First-principles data

Q: What does r2SCAN+D3(BJ) give for ordered W0.25Mo0.75Se2 (P-6m2)?
A: The E_form is -0.72 eV atom⁻¹.

Q: What does PBEsol give for CuAgY2 (P4/mmm)?
A: The calculated bandgap is 0.00 eV.

Q: What does r2SCAN give for BaB2GeO6 (R-3)?
A: The lowest zone-center optical phonon frequency (negative if imaginary) is 105.5 1/cm, the average high-frequency dielectric constant is 3.097, the zero-frequency electronic refractive index (directional average) is 1.760 and the birefringence (n_e − n_o) is -0.091.

Task: estimate the B1WC result for CsK3S2 (P-4m2).
Answer: calculated bandgap 3.00 eV

Q: What does r2SCAN give for GaIn3ScN5 (R3m)?
A: The orientationally averaged effective hole mass (harmonic average) is 0.566 m₀.

Task: estimate the PET-OMAD-S (machine-learned potential) result for AlAg2Sc3 (P-3m1).
Answer: c44 31.92 GPa, Poisson's ratio ν_H in the Hill approximation 0.314, longitudinal wave speed c_L in a polycrystal 4.901 km s⁻¹, isotropic aggregate V_S 2.552 km s⁻¹ and elastic Debye temperature θ_D 317.1 K

Task: estimate the r2SCANh result for zinc blende beryllium oxide.
Answer: calculated bandgap 8.66 eV
Measurements on BeO (P63mc) find a band gap of 10.6 eV.

Q: What does LDA give for Al2Ru (Fddd) (remark: doubtful: the gap is so narrow that the bands may be crossed or inverted)?
A: The calculated bandgap is 0.07 eV.
As measured, it has a band gap of 0.3 eV (polycrystal, 95% dense, Arrhenius fit of resistivity above 500 K).